When CdCuAs (P6_3mc) is calculated with DFT-HSE06, the bulk modulus is 64 GPa. When MgCs2I4 (I4/mmm) is calculated with HSE06+BSE, the binding energy of the lowest direct exciton is 0.817 eV, the energy of the lowest bright exciton is 2.978 eV and the refractive index at 589 nm with excitons is 2.081. We ran r2SCAN+D3(BJ) on YBr2Cl (P1) (remark: without LO-TO splitting) and found that its highest zone-center phonon frequency is 264 cm⁻¹. When Pb4SSe2Te (P2/m) is calculated with DFT (LDA), the lowest optical phonon at the zone centre (negative if imaginary) is -35.68 cm⁻¹. We ran DFT-PBEsol on SnPb3MgSe5 (R3m) (remark: without LO-TO splitting) and found that its highest zone-center phonon frequency is 228 cm⁻¹. We ran rVV10+SOC on L10 CuAu (+2% uniaxial strain along [110], other dimensions held) and found that its lowest optical phonon at the zone centre (negative if imaginary) is 125.7 cm⁻¹. When MgSr2Sb2 (Cmc2_1) (-2.4% uniaxial strain along [001]) is calculated with DFT-HSE06, the lowest optical phonon at the zone centre (negative if imaginary) is 61.40 cm⁻¹. When AuLaPbSeTe2 (Cmcm) is calculated with DFT-HSE06, the volume is 30 Å³ per atom. When NbRhSi (F-43m) is calculated with SevenNet-l3i5+D3(BJ) (machine-learned potential), the volume is 17 Å³ per atom. As measured, NbRhSi (Pnma) has a volume of 14.48 Å³/atom (diffraction). When BiLiSr (P-6m2) is calculated with DFT-HSE06 (remark: without LO-TO splitting), the highest zone-center phonon frequency is 364 cm⁻¹. We ran DFT-r2SCAN on Al3Ga2As5 (Cm) (-2.4% uniaxial strain along [100]) and found that its energy relative to the unstrained cell is 5.667 meV/atom and its uniaxial stress, positive in tension is -3.315 GPa. We ran HISS on Fe2Si (diiron silicide) (P-3m1) (+1% biaxial strain in the (0001) plane) (remark: doubtful) and found that its volume is 12 Å³ per atom.